Simulation summary

Cd4Te3Se [P-43m, #215]
functional: PBE0
calculated band gap: 1.92 eV

HfGeN2O(010) slab [Cc, #9], 12.5 Å thin film
functional: DFT-PBE
mean distance to the nearest neighbour: 1.827 Å
distance between the film's outermost nuclei: 11.93 Å
shortest distance between two atoms: 1.757 Å

TaW2 [Fmmm], (010) surface, 9.2 Å film
functional: PET-OMat-S (machine-learned potential)
surface energy: 2.94 J/m2

Ta3V2C5 [Immm], (001) surface, 23.0 Å film
functional: DFT-PBE
remark: doubtful: it includes the strain energy of another functional's geometry
surface energy: 3.54 J/m2

NbWS4 [Pm, #6], sheet, layer number N = 1
functional: DFT (r2SCAN)
remark: doubtful: it includes the strain energy of another functional's geometry
formation energy: -1.00 eV/atom

Li3Ag(0001) slab [P63/mmc, #194], 9.3 Å thin film
functional: WC
work function: 3.06 eV

Ga3TeSe2, sheet
functional: PBE+D3(BJ)
ionization potential: 5.59 eV

molybdenum disulfide, sheet
functional: DFT (LDA)
calculated widest gap near the Fermi level: 1.598 eV
calculated gap between filled and empty levels: 1.598 eV

CaCdI4 [P2/m, #10], sheet, 4L
functional: PET-MAD-S 1.6+D3(BJ) (machine-learned potential)
cleavage energy: 0.20 J/m2

Ca4SiGe [P4/mmm], (101) surface, 4.1 Å film
functional: PBE0@PBE
ionization potential: 3.28 eV

BiYO2Te [I4mm, #107]
functional: DFT (LDA)
lattice constant a: 3.888 Å
lattice constant c: 12.33 Å
density: 8.150 g/cm³
mean distance to the nearest neighbour: 2.461 Å
shortest distance between two atoms: 2.231 Å

zirconium titanate [I-4m2, #119], neutral titanium on the zirconium site, 30-atom supercell
functional: hybrid DFT (HSE06)
calculated widest gap near the Fermi level: 3.775 eV
calculated gap between filled and empty levels: 3.775 eV
experimental value: undoped ZrTiO4 (alloy, Pbcn): band gap = 3.65 eV (diffuse reflectance at room temperature)